First-principles data

SiN2 in Pa-3 / DFT-r2SCAN / bulk modulus B_0 351 GPa [measured: bulk modulus 354 GPa]